[PBE] B1 N2 Na3 [P2_1/c], Si_B center, substitution level 1/4: unit-cell parameter a = 5.848 angstrom, lattice parameter b = 8.209 angstrom, lattice parameter c = 8.098 angstrom, mean distance between the dopant and its 2 nearest neighbours = 1.650 angstrom, atomic volume change ΔΩ/Ω_0 = 5.945 %
[r²SCAN] C3 N1 Nb4 [Pm-3m]: E_form = -0.81 eV per atom
[PBE] Hf1 Ta3 (010) surface [Cmmm], 4.7 Å thick (remark: doubtful: it includes the strain energy of another functional's geometry): γ_surf = 2.11 J m⁻²
[WC] C5 Nb1 Ta4 [C2/m], Ti_Ta center (site 2 of 2), substitution level 1/12 (remark: doubtful: it includes the strain energy of another functional's geometry): substitution energy E_sub = -0.87 eV
[r2SCAN+rVV10] Fe6 Ge4 Li1 (0001) surface [R-3m], 19.1 Å thick: magnetization M = 1.23 μB per atom
[r2SCAN+D4] Ag1 In3 Na2 S6 [C2/m]: B_0 = 62 GPa
[PBEsol] Ge1 Sb2 Se1 Sn1 Te4 [Cm] (remark: doubtful: the cell and its end members may not have kept one structure): ΔH_mix relative to Ge2Sb2SeTe4 (Cm) and Sn2Sb2SeTe4 (Cm) = 7.638 meV per atom
[PBE] face-centered cubic palladium (110) surface, 4.2 Å thick: electron work function = 4.63 eV [experimental value: work function 5.2 eV ((110) face)]
[PBEsol] Al1 In1 N3 Sc1 (11-20) surface [P3m1], 7.8 Å thick: conduction band minimum below the vacuum level = 3.81 eV
[PBEsol] As1 B1 Ga1 P1 [R3m]: average DOS within approximately ±0.4 eV of the Fermi level = 0.108 states/eV per atom
[r²SCAN] Ge1 Se1 Sn2 Te2 [P3m1], Bi_Te center (6-fold site), doped with 12.5% bismuth: unit-cell parameter a = 4.263 angstrom, lattice parameter c = 11.29 angstrom, mean distance between the dopant and its 6 nearest neighbours = 3.158 angstrom, atomic volume change ΔΩ/Ω_0 = -0.552 %
[rev-vdW-DF2] Ge1 Ni8 Si7 [Cm], Ag_Ni center (site 4 of 6), doped with 12.5% silver: average DOS within approximately ±0.4 eV of the Fermi level = 0.330 states/eV per atom